According to DFT-r2SCAN, orthorhombic CoP has a shear modulus of 119 GPa and a Young's modulus (Y) of 297 GPa. According to DFT-r2SCAN, Nb7InGa24 in P4/mmm has a formation energy per atom of -0.2 eV atom⁻¹. According to DFT-HSE06, AgO8W2Y in No. 12 has a computed band gap of 4.5 eV. According to DFT-HSE06, HgMg3S4 in No. 215 has a computed band gap of 3.0 eV. At the DFT-r2SCAN level, AgGaMg2S4 in No. 31 shows an average volume per atom of 22 Å3/atom. According to DFT-r2SCAN, Co3Pd in No. 194 has an average volume per atom of 12 Å3/atom. According to DFT-r2SCAN, Nb5OPt3 in No. 193 has a computed band gap of 0.0 eV. Experimentally, it has a band gap of 0 eV (a metal, no gap). According to r²SCAN+rVV10, K2S2TeTi in No. 63 has a magnetic moment of 0.0 μ_B/atom. At the r²SCAN+rVV10 level, Br2La2N in No. 166 shows a magnetic moment of 0.0 μ_B/atom. According to DFT-PBEsol, CuPSe in Pnma has an average volume per atom of 19 Å3/atom. According to DFT-r2SCAN, Dy2SeSn in No. 141 has a shear modulus of 42 GPa and a Young's modulus (Y) of 104 GPa. At the DFT-r2SCAN level, the Fe_{i} defect in Fe14MnSi in No. 65 shows a change in the cell's net magnetic moment due to a single iron interstitial of -2.49 μ_B. According to DFT-r2SCAN, La2Ni2Sn in No. 71 has a magnetic moment of 0.0 μ_B/atom. At the r²SCAN+rVV10 level, C7Y4 in No. 14 shows an E_surf for the lowest-energy termination of the most easily formed face of 1.11 J m-2 and a Φ (lowest-energy face, lowest-energy termination) of 3.42 eV. At the r²SCAN+rVV10, against HSE06's band edges level, the N_{O} defect in Ag2O4Se in No. 70 shows a deepest defect level measured from the nearest band edge of 1.03 eV and a position of the defect's donor level below E_CBM of 1.03 eV. According to r²SCAN+D4, Ge8STe7 in No. 2 has a shear modulus of 14 GPa and a Young's modulus (Y) of 35 GPa. According to r²SCAN (on a learned potential's structures, which DFT didn't relax again where its forces were small, with any size correction from that potential's own relaxations), O6PtSrTe in No. 149 (remark: here with no correction for the supercell's size) has a diffusion barrier of interstitial copper along the most favourable path of 0.463 eV. At the DFT-HSE06 level, Y3InO6 in R-3 shows a computed E_g^dir of 5.39 eV, a ρ of 5.51 g/cm3 and a decomposition energy (negative if stable) of 8 meV per atom. Experimentally, Y1.5In0.5O3 (alloy, Ia-3) has a band gap of 4.7 eV (film, UV-vis transmission). At the r²SCAN0 level, Ga7Rh8RuF48 in R-3 shows a computed band gap of 4.1 eV. According to DFT-r2SCAN, the (012) facet of Cu2OSc6 in No. 14 has a specific surface energy of 1.6 J m-2. At the DFT-HSE06 level, β-GeSe2 shows a computed band gap of 2.4 eV. As measured, it has a band gap of 2.5 eV (crystalline). At the DFT-r2SCAN level, the Ne_{i} defect in HfPd6Ti in No. 194 shows an E_b of one added Ne atom of -5.32 eV, a lattice volume expansion due to a single neon interstitial of 19.7 Å3 and a change in the cell's net magnetic moment due to a single neon interstitial of 0.00 μ_B. At the RPBE level, the (100) facet of OSc3Zr in No. 123 (remark: relaxed again into space group Pm-3m) shows a RPBE adsorption energy of N of -3.49 eV. At the DFT-HSE06 level, AlSbI6 in P21/m shows a computed band gap of 2.3 eV.